DFT results

According to PBEsol, Ba4SbTe2Br [I4/mmm] has a Debye temperature from elastic constants of 172.0 K.

According to PBEsol, a neutral native In interstitial (In(i)) in ordered In0.5Ga0.25Al0.25As [I-42m] (40-site supercell, all Δμ = 0 relative to the elemental phases) (remark: doubtful) has a defect formation enthalpy ΔHf of 2.1 eV.

According to PBEsol, RhNi3 [P6_3/mmc] has a formation energy per atom of 0.0 eV/atom.

According to HSE06, a Pb-for-Zn substitution (Pb(Zn)) in hexagonal zinc telluride [P6_3mc] (1/18 substitution) has a calculated maximum gap around the Fermi energy of 1.505 eV and a calculated E_gap (HOMO-LUMO) of 1.505 eV. When ZnTe (P63mc) is measured, the band gap is 2.3 eV (nanostructure, micro-photoluminescence of single nanowires at room temperature).

At the MACE-MPA-0 (machine-learned potential) level, the (110) surface of Sc2TiRh3 [P4/mmm] (film 8.8 angstroms in thickness) shows a surface energy γ of 1.5 J/m^2.

According to r²SCAN, the (110) surface of chalcopyrite In0.5Ga0.5As (film 12.5 angstroms in thickness) has an electron affinity (EA) of 4.0 eV.

At the PBEsol level, a Cu-for-Ta substitution (Cu(Ta)) (site 2 of 2) in TaIr [Pmma] (1/12 substitution) shows a substitutional energy of 1.1 eV.

According to PET-OMat-S (machine-learned potential), the (11-20) surface of HfZr2NbN4 [R-3m] (film 6.4 angstroms in thickness) has a surface energy γ of 2.2 J/m^2.

According to HSE06, the (010) surface of Cs2Zn2STe2 [C2/m] (11.0 Å film) has a ⟨dNN⟩ of 2.706 Å, a film thickness measured between the outermost atomic centers of 9.513 Å and a minimum interatomic distance of 2.230 Å.

According to HSE06, the (010) surface of Ba2LaO3 [Immm] (10.6 Å film) has a calculated energy gap of 0.0 eV.

According to HSE06, the (100) surface of Ta6Nb5 [C2/m] (film 5.9 angstroms in thickness) (remark: doubtful: it includes the strain energy of another functional's geometry) has a surface energy γ of 2.8 J/m^2.

According to HSE06, a neutral Sb antisite on the Al site (Sb(Al)) in ordered In0.75Al0.25P0.5Sb0.5 [Cmm2] (32 atoms per supercell) has a mean radial displacement of the defect's first coordination shell (positive outward) of 0.232 Å and a maximum displacement of a host atom from its unrelaxed position of 0.433 Å.

At the SG4 level, Nb3V4Sn2 [P-3m1] (remark: doubtful: it includes the strain energy of another functional's geometry) shows a formation energy per atom of -0.1 eV/atom.

According to r²SCAN, a Cl-for-Te substitution (Cl(Te)) in palladium ditelluride (PdTe2) [Pa-3] (1/16 substitution) has a lattice parameter a of 6.648 Å, a mean dopant–neighbour distance over the 4 closest atoms of 2.897 Å and a change in average atomic volume of -0.243 %.

At the HSE06 level, the (110) surface of Ca5Ag [P4/mmm] (film 10.7 angstroms in thickness) shows a calculated energy gap of 0.0 eV.

According to PBEsol, the (100) surface of EuAu2Ge2 [I4/mmm] (film 6.6 angstroms in thickness) has a surface energy γ of 1.0 J/m^2.

At the r²SCAN level, Zn3Se2Te [Cc] shows a lattice parameter a of 7.121 Å, a b-axis lattice constant of 12.34 Å, a c lattice constant of 7.119 Å and an angle β between the conventional lattice vectors a and c of 109.4 degrees.

At the MVS level, Ag substituting for Pt in Hf6PtSn [Pm-3] (1 in 4) shows an electronic DOS in a window of about ±0.4 eV centered on the Fermi energy of 0.823 states/eV per atom.

According to MACE-MPA-0 (machine-learned potential), a vanadium-for-Nb substitution (site 1 of 2) in NbWS4 [Cm] (1/6 substitution) (remark: doubtful: it includes the strain energy of another functional's geometry) has a substitutional energy of 0.3 eV.

According to r2SCAN+D3(BJ), the (100) surface of CuGaAl [P4/nmm] (10.2 Å film) has a surface energy γ of 1.5 J/m^2.

According to r²SCAN, a neutral Sn antisite on the Si site (Sn(Si)) in SnGeSi [P-3m1] (24 atoms per supercell) has a mean radial displacement of the defect's first coordination shell (positive outward) of 0.157 Å and a maximum displacement of a host atom from its unrelaxed position of 0.178 Å.

According to r2SCAN+SOC, a N-for-C substitution (N(C)) (next to 2 Nb and 2 Si) in NbSi2C3 [Cm] (1/15 substitution) has a substitutional energy of -1.9 eV.

At the r²SCAN level, In3Al3N5As [Cm] shows a volume per atom of 15 A^3/atom.

At the r2SCAN+SOC level, BaMgH4 [Cmcm] shows a calculated direct band gap of 3.140 eV.